Calculated properties

AgCuCo (P3m1) by LAK (remark: not the ground state) => calculated band gap 0.00 eV
Mg3Cd3Zn2S8 (C2/m), under an applied pressure of 6 GPa by HSE06@PBE => calculated band gap 1.74 eV
Ge3Si (P-4m2) by GGA-PBEsol => calculated band gap 0.22 eV
ordered GaTe0.25Se0.75 (P3m1), -2.25% [1-100] uniaxial strain, lateral dimensions fixed by HSE06@PBE => calculated band gap 0.98 eV
HfNbC2 (P4/mmm), (001) in-plane biaxial strain of +1.5% by DFT-LDA => calculated band gap 0.00 eV
ordered In0.5Ga1.5O3 (R3), +2.4% strain applied along the [0001] axis by WC => calculated band gap 1.67 eV; vs measured: In0.5Ga1.5O3 (alloy): band gap 4.55 eV (PLD film)
α-GeTe (R3m), at 1 GPa by HSE => calculated band gap 0.77 eV; vs measured: GeTe (R3m) at ambient pressure: optical gap 0.8 eV (crystalline, approximate absorption edge, probably Burstein-shifted above the true gap)
Li2HfWO6 (P4/m) by r²SCAN => calculated band gap 2.63 eV
ordered WS0.5Se1.5 (Pmn21) by r²SCAN => calculated band gap 0.96 eV
SrMnO3 (P63/mmc), on the lattice of BaMnO3 by PBEsol+U => calculated band gap 1.66 eV; vs measured: SrMnO3 (4H hexagonal perovskite, P63/mmc): band gap 2.5 eV (film, UV-Vis transmission)
RbCl (Fm-3m), keeping the CsCl lattice by PBE0 => calculated band gap 6.47 eV; vs measured: unstrained RbCl (rocksalt, Fm-3m): band gap 8.2 eV (80 K, direct, Γ15(3/2)-Γ1 interband threshold, optical absorption)
BaSrZr2O6 (R3m), (0001) in-plane biaxial strain of +2.25% by r²SCAN => calculated band gap 3.60 eV